First-principles data

As measured, unstrained YCo5 (P6/mmm) has a saturation moment per atom of 1.35 μB. AM05 gives YCo5 in P6/mmm (+2% uniaxial strain along [11-20]) a net magnetic moment of 1.19 μB per atom.
SevenNet-0+D3(BJ) (machine-learned potential) predicts that Cs2Li2ZrSe4 in C222, No. 21 has a lowest optical phonon at the zone centre (negative if imaginary) of 34.31 cm⁻¹.
GGA-PBEsol predicts that Cs2KSbF6 in Fm-3m has a volume of 21.1 Å³ per atom.
HSE predicts that CaMn2O3 in Cmmm (on the lattice of CaCu2O3) has a density of states within about 0.2 eV of the Fermi level of 0.175 states/eV per atom, a spin polarisation near the Fermi level of 11.05 % and a largest spin moment on one atom of 3.451 μB.
GGA-PBEsol predicts that La2Zn6SiGe in Amm2, No. 38 has a density of states within about 0.2 eV of the Fermi level of 0.264 states/eV per atom.
BLYP gives Fe5WSi4 in P4/mmm, No. 123 a formation energy of -0.11 eV per atom.
GGA-PBEsol predicts that PtPd6Ag in P4/mmm, No. 123 has a density of states within about 0.2 eV of the Fermi level of 1.750 states/eV per atom.
TM gives Ti4Ru2CoCu in Amm2 a calculated band gap of 0.00 eV.
HSE gives FePdMg2N in P4/mmm, No. 123 a calculated band gap of 0.00 eV.
GGA-PBEsol predicts that AgMnTiTe4 in Imma has a density of states within about 0.4 eV of the Fermi level of 0.578 states/eV per atom and a largest spin moment on one atom of 3.507 μB.
In the lab, BaZrO3 (Pm-3m) shows a formation enthalpy of -1769 kJ/mol, or -3.6669 eV/atom (cubic, 298 K). GGA-PBEsol gives cubic barium zirconium oxide (started as P4/mbm) a formation energy of -3.42 eV per atom.
HSE predicts that Pb3STe2 in Immm, No. 71 (-1.5% biaxial strain in the (010) plane) has a calculated band gap of 0.88 eV.
GGA-PBEsol predicts that Ti2FeIr2PdTl2 in P-4m2, No. 115 (on the lattice of Ti2FeIr2PdAl2) has a net magnetic moment of 0.08 μB per atom.
PBE0 gives Rb2Ag2TiSe4 in C222 a calculated band gap of 2.92 eV.
HSE predicts that MgBeZn2Se4 in C2, No. 5 has a calculated band gap of 3.16 eV.
In the lab, UPTe (I4/mmm) shows an ordered moment of 1.4 μB (UGeTe type, for U). HSE03 gives UPTe in I4/mmm, No. 139 a largest spin moment on one atom of 2.158 μB.
HSE predicts that TaNb2WC4 in R-3m, No. 166 (R-3m order with 20% unlike pairs) has a calculated band gap of 0.00 eV.
rev-vdW-DF2 predicts that manganese disulphide (MnS2) in P-3m1, No. 164 (+3.6% biaxial strain in the (0001) plane, other dimensions held) has an orbital moment of the most magnetic element of 0.002 μB, an energy relative to the unstrained cell of 17.76 meV/atom and a mean in-plane stress, positive in tension of 4.907 GPa.
PET-OMat-S (machine-learned potential) gives TiVWCo9 in R3m, No. 160 (-2.4% biaxial strain in the (11-20) plane) a volume of 11.0 Å³ per atom.
optPBE-vdW gives In2Ga5PSb6 in R3m a volume of 30.9 Å³ per atom.
When unstrained YC2 (I4/mmm) is measured, the volume is 13.95 Å³/atom (diffraction). HSE predicts that tetragonal yttrium dicarbide (+2% uniaxial strain along [110]) has a volume of 14.0 Å³ per atom.
r²SCAN predicts that MnFeZn4 in Immm, No. 71 has a density of states within about 0.2 eV of the Fermi level of 0.351 states/eV per atom, a spin polarisation near the Fermi level of -38.68 %, a shear modulus (Hill average) of 61.41 GPa, a Young's modulus (Hill average) of 155.1 GPa, a largest spin moment on one atom of 3.818 μB and a Poisson's ratio (Hill average) of 0.263.
GGA-PBEsol predicts that BaSrMg5Au5 in Pmmm, No. 47 has a density of states within about 0.4 eV of the Fermi level of 0.452 states/eV per atom.
Measurements on CO2 (Pa-3) at ambient pressure find a volume of 14.82 Å³/atom (150 K, diffraction). rev-vdW-DF2 gives carbon dioxide (CO2) in P42/mnm, No. 136 (at 4 GPa) a volume of 11.4 Å³ per atom.